Ru5Si3 (space group Pbam, No. 55), under uniaxial strain of +1.2% in the [001] direction | PET-OMat-S (machine-learned potential) | volume: 13.2 Å³ per atom
CsCl-type TiRu | DFT (PBE) | Poisson's ratio (Hill average): 0.285 | longitudinal speed of sound in a polycrystal: 6.516 km/s | transverse speed of sound in a polycrystal: 3.576 km/s | elastic Debye temperature: 485.4 K
CoPtPdNi (space group Pmmm, No. 47) | optB86b-vdW | energy of formation: -0.01 eV per atom
hexagonal gadolinium sesquioxide, under uniaxial strain of -3% in the [1-100] direction | SevenNet-0 (machine-learned potential) | energy relative to the unstrained cell: 3.972 meV/atom | uniaxial stress, positive in tension: -3.056 GPa
Ga7CCl12 (space group R-3, No. 148), external pressure of 2 GPa | DFT-LDA | volume: 18.9 Å³ per atom
Ge2HfN4 (space group Cc, No. 9) | DFT (PBEsol) | calculated smallest direct gap: 1.532 eV
diamond (carbon), (110) in-plane biaxial strain of +2% | PBEsol+D3(BJ) | lowest optical phonon at the zone centre (negative if imaginary): 1244 cm⁻¹
IrCoNi2Si4 (space group Pm, No. 6), +2.4% biaxial strain in (001), no Poisson relaxation | PET-OMat-S (machine-learned potential) | energy relative to the unstrained cell: 17.95 meV/atom | mean in-plane stress, positive in tension: 8.894 GPa
InGa2PAs2 (space group Imm2, No. 44), (001) in-plane biaxial strain of -2% | DFT-LDA | hole mass (harmonic mean over directions): 0.072 m_e | energy relative to the unstrained cell: 6.622 meV/atom | mean in-plane stress, positive in tension: -2.340 GPa
Fe6CuZn5B3 (space group Cmcm, No. 63) | DFT (PBE) | lattice constant a: 2.681 Å | lattice constant b: 25.70 Å | lattice constant c: 9.653 Å
MgInAlO4 (space group Imma, No. 74), under uniaxial strain of -1% in the [001] direction | DFT (PBEsol) | calculated band gap: 2.62 eV
Na2Cu2TeO6 (space group C2/m, No. 12), under uniaxial strain of +0.5% in the [001] direction | MACE-MPA-0 (machine-learned potential) | volume: 13.2 Å³ per atom [observed: unstrained Na2Cu2TeO6 (C2/m): volume 12.23 Å³/atom (200 K, diffraction)]